Calculated properties

CaMoO$_{6}$Sr$_{2}$ (P2$_{1}$/c), point defect $\mathrm{K_{Sr}}$, on 1 of 8 sublattice sites by HSE06 (remark: doubtful) -> calculated widest DOS gap near the Fermi level E$_{F}$ 2.164 eV [lab value: undoped CaMoO6Sr2 (P21/c): band gap = 2.7 eV (powder, diffuse reflectance)]